Simulation summary

Mg2Sn2GeO8 (C2) by r²SCAN+D3(BJ)-ATM → energy of formation -2.17 eV/atom
orthorhombic S2 Se2 Sn1 Zr1 (Imm2, no. 44) by AM05 (remark: doubtful: the gap is so narrow that the bands may be crossed or inverted) → computed smallest direct gap 0.064 eV
tetragonal CaRhNiSi2 (calcium rhodium nickel silicide) (I-4m2, no. 119) by DFT (PBEsol) → energy of formation -0.82 eV/atom
tetragonal YInGa2N4 (yttrium indium gallium nitride) (I-4, no. 82) by r2SCAN meta-GGA → computed smallest direct gap 1.916 eV
rhombohedral Rb4HgP2 (rubidium mercury phosphide) (R-3m, no. 166) by GAM → lowest optical phonon at the zone centre (negative if imaginary) 44.55 cm⁻¹
monoclinic InAlSe2 (indium aluminum selenide) (C2/c, no. 15) by r2SCAN meta-GGA (remark: without LO-TO splitting) → top optical phonon 423 cm-1
β-GaSe, initial space group P63/mmc by HSE06+D3(BJ) (remark: doubtful: it includes the strain energy of another functional's geometry) → energy of formation -0.67 eV/atom; vs experimental value: GaSe (P-6m2): formation enthalpy = -159 kJ/mol (298 K)
tetragonal ZrAu2 intermetallic (I4/mmm, no. 139) by HSE06 hybrid DFT (remark: without LO-TO splitting) → top optical phonon 190 cm-1